DFT results

[DFT (PBEsol)] CaMgW2Se8 (I-4): volumetric mass density = 5.638 g cm⁻³, mean nearest-neighbor separation = 2.416 Å, cell length a = 6.162 Å, lattice constant c = 16.50 Å, d_avg (Se site to first-shell neighbours) = 2.328 Å
[DFT (PBE)] Ta2Nb3P5 (Amm2): volumetric mass density = 8.268 g cm⁻³, mean nearest-neighbor separation = 2.542 Å, cell length a = 3.336 Å, b-axis lattice constant = 16.64 Å, lattice constant c = 5.758 Å, ⟨d_NN⟩ (P site, 6-fold coordination) = 2.543 Å
[DFT (LDA)] CSi3 (P3m1): volumetric mass density = 2.799 g cm⁻³, mean nearest-neighbor separation = 2.010 Å, cell length a = 3.353 Å, lattice constant c = 5.866 Å, ⟨d_NN⟩ (C site, 4-fold coordination) = 1.982 Å
[DFT (PBEsol)] La2FeO4 (I4/mmm): volumetric mass density = 7.201 g cm⁻³, mean nearest-neighbor separation = 2.134 Å, cell length a = 3.777 Å, lattice constant c = 12.86 Å, ⟨d_NN⟩ (Fe site, 4-fold coordination) = 1.888 Å
[DFT (PBEsol)] V3Fe (Fm-3m): volumetric mass density = 7.273 g cm⁻³, mean nearest-neighbor separation = 2.492 Å, cell length a = 5.755 Å, ⟨d_NN⟩ (Fe site, 8-fold coordination) = 2.492 Å
[DFT (PBE)] Sr2PbSnO6 (I4/m): volumetric mass density = 6.806 g cm⁻³, mean nearest-neighbor separation = 2.203 Å, cell length a = 5.834 Å, lattice constant c = 8.561 Å, ⟨d_NN⟩ (Pb site, 6-fold coordination) = 2.189 Å
[DFT (PBEsol)] WTiO4 (Cmmm): volumetric mass density = 7.601 g cm⁻³, mean nearest-neighbor separation = 1.971 Å, cell length a = 6.630 Å, b-axis lattice constant = 6.859 Å, lattice constant c = 2.841 Å, ⟨d_NN⟩ (W site, 6-fold coordination) = 1.998 Å
[DFT (PBEsol)] Li4In2GaSb (R-3m): volumetric mass density = 5.059 g cm⁻³, mean nearest-neighbor separation = 2.812 Å, cell length a = 4.681 Å, lattice constant c = 23.29 Å, ⟨d_NN⟩ (Sb site, 8-fold coordination) = 2.870 Å
[DFT (PBEsol)] PC2N (P2221): volumetric mass density = 3.811 g cm⁻³, mean nearest-neighbor separation = 1.624 Å, cell length a = 3.757 Å, b-axis lattice constant = 4.611 Å, lattice constant c = 3.472 Å, ⟨d_NN⟩ (P site, 4-fold coordination) = 1.941 Å
[DFT (PBE)] NbAs (niobium arsenide) (P63mc): volumetric mass density = 6.662 g cm⁻³, mean nearest-neighbor separation = 2.530 Å, cell length a = 3.400 Å, lattice constant c = 8.360 Å, ⟨d_NN⟩ (As site, 4-fold coordination) = 2.556 Å [experiment: NbAs (tetragonal, I41md): density = 7.93 g/cm³]
[DFT (PBEsol)] InB2Sb2As (Imm2): volumetric mass density = 6.068 g cm⁻³, mean nearest-neighbor separation = 2.240 Å, cell length a = 3.850 Å, b-axis lattice constant = 11.47 Å, lattice constant c = 5.637 Å, ⟨d_NN⟩ (B site, 4-fold coordination) = 2.258 Å
[DFT (LDA)] Ta2N (I41/amd): volumetric mass density = 16.27 g cm⁻³, mean nearest-neighbor separation = 2.135 Å, cell length a = 4.354 Å, lattice constant c = 8.093 Å, ⟨d_NN⟩ (Ta site, 3-fold coordination) = 2.165 Å [experiment: Ta2N (hexagonal, P63/mmc): density = 15600 kg/m³]
[DFT (PBE)] PdCoB2 (Pmn21): volumetric mass density = 8.424 g cm⁻³, mean nearest-neighbor separation = 1.981 Å, cell length a = 3.034 Å, b-axis lattice constant = 6.086 Å, lattice constant c = 3.992 Å, ⟨d_NN⟩ (Pd site, 7-fold coordination) = 2.427 Å
[DFT (PBEsol)] InBAl2P4 (P3m1): volumetric mass density = 3.261 g cm⁻³, mean nearest-neighbor separation = 2.249 Å, cell length a = 3.751 Å, lattice constant c = 12.68 Å, ⟨d_NN⟩ (B site, 4-fold coordination) = 2.182 Å
[DFT (PBE)] Na2ZnSe2 (Ibam): volumetric mass density = 3.648 g cm⁻³, mean nearest-neighbor separation = 2.677 Å, cell length a = 6.702 Å, b-axis lattice constant = 11.75 Å, lattice constant c = 6.226 Å, ⟨d_NN⟩ (Se site, 2-fold coordination) = 2.509 Å [experiment: a = 6.628 Å (300 K, powder XRD, on the paper's own axes)]
[DFT (PBE)] BP2N (Pmm2): volumetric mass density = 3.357 g cm⁻³, mean nearest-neighbor separation = 1.844 Å, cell length a = 2.899 Å, b-axis lattice constant = 3.747 Å, lattice constant c = 3.952 Å, ⟨d_NN⟩ (P site, 4-fold coordination) = 2.116 Å
[DFT (PBE)] cubic potassium fluorosilicate, +1% (001) biaxial strain: volumetric mass density = 2.545 g cm⁻³, mean nearest-neighbor separation = 1.992 Å, shortest Si–X distance (X in the first shell) = 1.715 Å, maximum first-shell bond length around silicon = 1.719 Å, strain perpendicular to the (001) plane = -0.837 % [experiment: unstrained K2SiF6 (cubic, Fm-3m): density = 2.66 g/cm³]
[DFT (PBEsol)] ScBa2TaO6 (P4/mmm): volumetric mass density = 7.113 g cm⁻³, mean nearest-neighbor separation = 2.183 Å, cell length a = 5.832 Å, lattice constant c = 4.094 Å, d_avg (Ba site to first-shell neighbours) = 2.907 Å
[DFT (PBEsol)] GeSiC2 (P63mc): volumetric mass density = 4.624 g cm⁻³, mean nearest-neighbor separation = 1.908 Å, cell length a = 3.162 Å, lattice constant c = 10.35 Å, ⟨d_NN⟩ (Ge site, 4-fold coordination) = 1.966 Å
[r²SCAN+D3(BJ)] 1T-HfTe2 (P-3m1): volumetric mass density = 7.818 g cm⁻³, mean nearest-neighbor separation = 2.878 Å, cell length a = 3.968 Å, lattice constant c = 6.755 Å, ⟨d_NN⟩ (Te site, 3-fold coordination) = 2.878 Å [experiment: a = 3.949, c = 6.651 Å (octahedral coordination)]
[DFT (PBE)] LiIrZn2 (Fm-3m): volumetric mass density = 9.948 g cm⁻³, mean nearest-neighbor separation = 2.615 Å, cell length a = 6.039 Å, ⟨d_NN⟩ (Zn site, 8-fold coordination) = 2.615 Å
[DFT (PBE)] SiC (silicon carbide) (Pm): volumetric mass density = 3.146 g cm⁻³, mean nearest-neighbor separation = 1.750 Å, cell length a = 4.808 Å, b-axis lattice constant = 2.690 Å, lattice constant c = 6.925 Å, angle β between the conventional lattice vectors a and c = 109.0 degrees [experiment: SiC (2H wurtzite, P63mc): density = 3.2 g/cm³ (single crystal, X-ray density, X-ray diffraction)]
[rev-vdW-DF2] GeSc4Te7 (P-3m1): volumetric mass density = 5.434 g cm⁻³, mean nearest-neighbor separation = 2.888 Å, cell length a = 4.128 Å, lattice constant c = 23.72 Å, ⟨d_NN⟩ (Sc site, 6-fold coordination) = 2.942 Å
[DFT (r2SCAN)] ScP2S4Cl (P4/mmm): volumetric mass density = 2.512 g cm⁻³, mean nearest-neighbor separation = 2.363 Å, cell length a = 4.501 Å, lattice constant c = 8.831 Å, ⟨d_NN⟩ (Cl site, 2-fold coordination) = 2.344 Å